* trigonal Ag2 Al4 Cu1 Ir1 (P3m1), -0.8% uniaxial strain along [11-20]: DFT-PBEsol lowest optical phonon frequency at Γ (imaginary shown as negative) 41.58 1/cm
* cubic perovskite SrFeO3 (Pm-3m), -3% biaxial strain in the (110) plane: DFT (r2SCAN) computed bandgap energy 0.00 eV [observed: SrFeO3 (Pm-3m): band gap 0.0 eV (film, ellipsometry)]
* tetragonal Cu1 Ti5 (P4/mmm): HSE12s computed bandgap energy 0.00 eV
* tetragonal Al2 C1 S1 (P-4m2): DFT (LDA) volume per atom 15.0 Å3/atom
* Sn4P7N (R3): DFT (r2SCAN) volume per atom 19.9 Å3/atom
* tetragonal Al1 In3 Y6 Zn2 (I4mm): DFT (r2SCAN) density of states within about 0.4 eV of the Fermi energy 0.531 states/eV per atom, highest phonon frequency at q = 0 for the cell used in the calculation 230.3 1/cm, energy of mixing ΔE_mix (reference states: Y3ZnAl2 and Y3ZnIn2, both in space group P4/mmm) 5.655 meV per atom
* tetragonal Ga2 Mn1 S4 (I-4), -1.5% biaxial strain in the (001) plane: SevenNet-0 (machine-learned potential) volume per atom 22.2 Å3/atom [observed: unstrained Ga2 Mn1 S4 (C2/c): volume 20.77 Å³/atom (diffraction)]
* tetragonal Cu2 Pb1 Te4 Zn1 (I-42m): PET-OMat-S (machine-learned potential) elastic modulus C44 19.29 GPa, Poisson's ratio νH in the Hill approximation 0.351, longitudinal sound speed in the polycrystalline material 3.156 km/s, aggregate shear-wave velocity VS 1.511 km/s, Debye temperature derived from elastic moduli 162.4 K